Simulation summary

r2SCAN+D3(BJ) gives P_S (site 1 of 2) in orthorhombic CuYS2 (P212121) (1 in every 16 substituted) (remark: doubtful: it includes the strain energy of another functional's geometry) a substitution energy E_sub of 2.5 eV.
r2SCAN predicts that a neutral Hf-on-Ni antisite (site 3 of 3) in YHf2Ni9 (C2/m) (36-atom cell) has a mean outward relaxation of the nearest neighbours around the defect of 0.065 Å and a largest atomic shift in the host crystal of 0.177 Å.
PBEsol gives the tetragonal ZnMo2Ti3 (101) surface (P4/mmm) (12.0 Å thin film) a work function Φ of 3.5 eV.
LDA predicts that Y_Cd in chalcopyrite cadmium silicon diarsenide (I-42d) (1 in every 8 substituted) (remark: doubtful) has a total magnetic moment per cell of 0.009 Bohr magnetons and a maximum atom-resolved spin moment of 0.001 Bohr magnetons.
PBEsol predicts that CaB2H8 (P42/m) has a lattice parameter a of 6.579 Å and a lattice constant c of 4.312 Å. In the lab, CaB2H8 (P42/m) shows a = 6.88, c = 4.32 Å (powder, synchrotron X-ray diffraction).
r2SCAN predicts that neutral V_O (next to 2 Fe) in cubic Fe3Sr4LiO12 (Im-3m) (40-atom host supercell) has an electronic density of states near the Fermi level (within about 0.4 eV) of 0.213 states/eV per atom, a spin polarization near EF of -0.07 % and a maximum atom-resolved spin moment of 2.739 Bohr magnetons.
HSE03 gives the hexagonal AlRbPH (11-20) surface (P63mc) (7.9 Å thin film) an EA of 1.5 eV.
PBEsol predicts that Bi_Si in monoclinic MoCaSiO5 (C2/c) (1 in every 4 substituted) has a substitution energy E_sub of 6.1 eV.
HSE06 predicts that the tetragonal Zn4AgBa5 (110) surface (P4/mmm) (5.7 Å thin film) has an electronic density of states near the Fermi level (within about 0.2 eV) of 0.870 states/eV per atom.
r2SCAN+D3(BJ)-ATM predicts that tetragonal Ga2AgAu5 (I4/mcm) has an electronic density of states near the Fermi level (within about 0.4 eV) of 0.238 states/eV per atom.
PET-OMat-S (machine-learned potential) gives hexagonal Pd6Ge2As (P-62m) a lowest optical-branch frequency at the BZ center (negative for an imaginary mode) of 74.72 cm-1.
HLE16 gives neutral I_i in tetragonal TlAgI2 (I4/mcm) (32-atom host supercell) a computed energy separation between the highest filled and lowest empty states of 0.770 eV.
r2SCAN-L predicts that the monoclinic HgNaSe (010) surface (C2/m) (13.4 Å thin film) (remark: doubtful: it includes the strain energy of another functional's geometry) has an E_surf of 0.2 J/m².
PET-MAD-S 1.6 (machine-learned potential) gives the CrB-type GaLa (100) surface (6.7 Å thin film) an E_surf of 1.1 J/m².
PBEsol gives modified spinel dimagnesium silicate a formation energy per atom of -2.9 eV per atom. Experimentally, it has a formation enthalpy of -2139 kJ/mol (wadsleyite, 298 K).
HSE06 gives P_S (site 2 of 2) in triclinic SnZnAg2S3Te (P1) (1 in every 15 substituted) (remark: doubtful: it includes the strain energy of another functional's geometry) a substitution energy E_sub of 1.9 eV.